In$_3$SbSeTe$_5$ (space group Cm) by PET-OMAD-S (machine-learned potential) → G$_H$ 10.36 GPa, Hill-averaged Young's modulus 28.32 GPa, Poisson's ratio (Hill) 0.367, longitudinal acoustic velocity (polycrystalline average) 2.709 km/s, transverse sound velocity v$_t$ of the polycrystalline aggregate 1.242 km/s, θ$_D$ from the mean sound velocity 135.2 K
HfZrTi$_2$O$_8$ (space group Pm), +2% uniaxial strain parallel to [001] by GLLB-SC → computed minimum direct band gap 6.063 eV
CsBiF4 (space group R-3m), at 3 GPa by DFT (LDA) → hole effective mass m$_h$* harmonically averaged over directions 1.595 m0
Sn$_3$SiO$_8$ (space group R-3), +1.6% (0001) biaxial strain by rigid-ion Morse (force field) → strain energy E$_s$ 8.917 meV atom⁻¹, mean in-plane stress (negative in compression) 8.403 GPa
Mo$_4$SSe$_7$ (space group P3m1), -3.6% biaxial strain parallel to (0001), zero out-of-plane strain by GFN1-xTB (tight binding) (remark: doubtful: it relaxed to a cell whose proportions differ from the given one's by over 8%) → strain energy E$_s$ 27.23 meV atom⁻¹, mean in-plane stress (negative in compression) -6.501 GPa
In$_3$GaTe$_4$ (space group P3m1), -2% (0001) biaxial strain by HSE06@PBE → computed bandgap 1.1 eV
Al$_2$NP (space group P-6m2) by PBE+D3(BJ) → ΔE$_f$ 0.2 eV per atom
silver plumbite (Ag$_2$PbO$_2$) (space group C2/c), -1.5% (001) biaxial strain by DFT-PBE (remark: doubtful) → hole effective mass m$_h$* harmonically averaged over directions 1.028 m0
TaNbO5 (space group Cm), -2.25% biaxial strain in the (001) plane, other dimensions held by PET-MAD-S 1.6 (machine-learned potential) → strain energy E$_s$ 16.93 meV atom⁻¹, mean in-plane stress (negative in compression) -7.141 GPa
MoWN$_2$ (space group P3m1) by DFT-PBE → ΔE$_f$ -0.3 eV per atom
CdZnCl$_4$, 2D slab, biaxially strained in plane by +2% by DFT-HSE06 → computed bandgap 5.4 eV
MgHgCl$_4$, 2D slab by DFT-PBEsol → mean nearest-neighbour distance 2.538 Å, height difference Δz between the highest and lowest atoms 3.047 Å, unit-cell parameter a 3.726 Å, cell parameter along the b axis 13.12 Å, mean Hg-site bond distance (CN = 6) 2.672 Å
HfZr2NbO8 (space group I-4) by MACE-MPA-0 (machine-learned potential) → softest optical mode frequency at q = 0 (negative if unstable) 89.65 cm⁻¹
Nb$_6$CoCu (space group Pm-3), +0.8% uniaxial strain parallel to [001] by DFT-r2SCAN → mean atomic volume 16 A^3/atom
MgCdCo4O6 (space group P3m1) by CHGNet 0.3.0 (machine-learned potential) → G$_H$ 18.92 GPa, Hill-averaged Young's modulus 53.26 GPa, c$_{11}$ 122.7 GPa, c$_{12}$ 82.07 GPa, c$_{13}$ 81.85 GPa, c$_{33}$ 126.2 GPa
B2 IrAl, external pressure of 1.5 GPa by revTPSS → mean Fermi velocity ⟨v$_F$⟩ 4.841 10⁵ m/s
Sr$_2$MnO$_3$ (space group C2/c) by DFT-r2SCAN → total magnetic moment per atom 0.0 Bohr magnetons per atom
HfZrTiN$_3$ (space group P3m1), +1.6% biaxial strain parallel to (0001), zero out-of-plane strain by DFT (LDA) → density of states N(E) averaged over approximately E$_F$ ± 0.4 eV 0.349 states/eV per atom, strain energy E$_s$ 10.92 meV atom⁻¹, mean in-plane stress (negative in compression) 10.16 GPa
CaMgAsI (space group Pmm2), +1.5% (001) biaxial strain by PBE0 → computed minimum direct band gap 2.819 eV
Ga$_7$PAs$_6$ (space group R3m) by PET-MAD-S 1.6 (machine-learned potential) → mean atomic volume 22 A^3/atom
CsLiNb$_2$O$_6$ (space group P4/mmm) by DFT-PBEsol (remark: without LO-TO splitting) → highest-frequency Γ mode without LO–TO splitting 806 cm⁻¹
Fe3Ni2 (space group C2/m), -0.75% uniaxial strain along [001] by SevenNet-0 (machine-learned potential) → strain energy E$_s$ 0.445 meV atom⁻¹, uniaxial stress (+ tensile, − compressive) -1.682 GPa
Ta2NbCrN4 (space group P3m1), +3.6% biaxial strain in the (0001) plane by DFT-r2SCAN (remark: doubtful) → density of states N(E) averaged over approximately E$_F$ ± 0.2 eV 0.464 states/eV per atom
β-tridymite silica, -1.6% (10-10) biaxial strain by PET-MAD-S 1.6 (machine-learned potential) → strain energy E$_s$ 6.156 meV atom⁻¹, mean in-plane stress (negative in compression) -3.663 GPa
Mg$_4$SnSiO$_8$ (space group C2/m) by DFT-PBEsol (remark: doubtful: it includes the strain energy of another functional's geometry) → ΔE$_f$ -2.5 eV per atom
Al4Zr3C6 (space group R-3m) by DFT-PBE (remark: doubtful: it includes the strain energy of another functional's geometry) → ΔE$_f$ -0.5 eV per atom
Ba$_2$Au$_3$Sb$_3$O$_8$ (space group R32), external pressure of 5 GPa by PW91 → mean atomic volume 16 A^3/atom
Bi$_2$RuAlO$_6$ (space group I4/m) by DFT (LDA) → ΔE$_f$ -1.8 eV per atom
Ba2ZrSnO6 (space group P4/mmm), +3% biaxial strain in the (100) plane, other dimensions held by DFT-r2SCAN → computed bandgap 2.2 eV; vs experiment: unstrained BaZr0.5Sn0.5O3 (alloy, Pm-3m): band gap = 4.2 eV (UV-vis diffuse reflectance at room temperature)
CuBiNb$_2$O$_6$ (space group Pmm2) by DFT-PBEsol (remark: doubtful: the gap is so narrow that the bands may be inverted) → hole effective mass m$_h$* harmonically averaged over directions 0.752 m0
HfWC (space group Pnma) by DFT-PBE → crystal density 14.62 g/cm3, mean nearest-neighbour distance 2.174 Å, unit-cell parameter a 11.06 Å, cell parameter along the b axis 3.124 Å, lattice parameter c 4.921 Å, mean W-site bond distance (CN = 3) 2.139 Å
SrTi2SnO6 (space group P4/mmm) by MACE-MPA-0+D3(BJ) (machine-learned potential) (remark: without LO-TO splitting) → highest-frequency Γ mode without LO–TO splitting 760 cm⁻¹